Formula  Space group  Method  Result  measured
Cu7Al  P-6m2  r2SCAN  formation energy from the elements -0.1 eV/atom  -
Mg2In2IBr3Cl2  Fmmm  HSE06  D_calc 4.033 g/cm3; nearest-neighbor distance averaged over all atoms 2.799 Å; a 9.733 Å; lattice constant b 10.71 Å; c 11.31 Å; mean interatomic distance between bromine and its 2 nearest neighbouring atoms 2.692 Å  -
B2 TiRe  -  vdW-DF3-opt2  volume 15 Å^3/atom  volume 14.95 Å³/atom (diffraction)
lutetium oxide (Lu2O3)  C2/m  PET-OMat-S (machine-learned potential)  volume 13 Å^3/atom  Lu2O3 (I213): volume 14.02 Å³/atom (diffraction)